LaGa₂ (P6/mmm) / PET-OMAD-S (machine-learned potential) / elastic constant C44 42.88 GPa / Poisson's ratio (Hill average) 0.252 / longitudinal speed of sound in a polycrystal 4.219 km/s / transverse speed of sound in a polycrystal 2.430 km/s / elastic Debye temperature 282.5 K
zircon-type lutetium arsenate, same cell size and shape as LuVO₄ / GGA-PBEsol / calculated smallest direct gap 3.644 eV
IrCuAl₂ (P4/mmm), same cell size and shape as NiCuAl₂ / GGA-PBEsol / density of states within about 0.2 eV of the Fermi level 0.242 states/eV per atom / mean Fermi velocity 7.593 10⁵ m/s / Drude plasma energy (mean over directions) 5.889 eV / Drude plasma energy (in the basal plane) 5.265 eV / Drude plasma energy (along c) 6.971 eV / resistivity times mean free path, ρλ (mean over directions) 12.12 10⁻¹⁶ Ω m²
Mg₂Ag₂SbAs (P4̄m2) / PET-OMAD-S (machine-learned potential) / volume 21 Å³ per atom
CsCl-type SbIn (Pm-3m) / GGA-PBEsol / density 7.564 g/cm³ / mean distance to the nearest neighbour 3.231 Å / lattice constant a 3.731 Å / mean distance from the Sb site to its 8 nearest neighbours 3.231 Å; vs observed: SbIn (F-43m): density = 5.78 g/cm³ (300 K)
PdAgSn₂ (P3̄m1) / DFT-LDA / density of states within about 0.2 eV of the Fermi level 0.356 states/eV per atom / mean Fermi velocity 9.912 10⁵ m/s
WMoC (I4₁md) / PET-OMat-S (machine-learned potential) / volume 13 Å³ per atom
W₅Ti₃ (R32) / GGA-PBEsol / phonon-limited resistivity at 300 K 138 μΩ cm
wurtzite aluminum nitride, -1.2% (0001) biaxial strain / GGA-PBEsol (remark: without LO-TO splitting) / highest zone-center phonon 724 cm⁻¹; vs observed: AlN (F-43m): highest zone-centre phonon = 646 cm⁻¹ (film, infrared spectroscopic ellipsometry)
TaTiMo (I4mm) / SevenNet-0 (machine-learned potential) / shear modulus (Hill average) 31.63 GPa / Young's modulus (Hill average) 89.96 GPa / elastic constant C11 248.2 GPa / elastic constant C12 162.3 GPa / elastic constant C13 168.1 GPa / elastic constant C33 237.4 GPa
rock-salt RbCl (Fm-3m), at 2 GPa / HSE06@PBE / calculated smallest direct gap 6.660 eV; vs observed: RbCl (rocksalt, Fm-3m) at ambient pressure: band gap = 8.2 eV (80 K, direct, Γ15(3/2)-Γ1 interband threshold, optical absorption)
zincblende cadmium selenide, -0.8% (001) biaxial strain / MACE-MPA-0 (machine-learned potential) / volume 30 Å³ per atom; vs observed: unstrained CdSe (P63mc): volume = 28.05 Å³/atom (diffraction)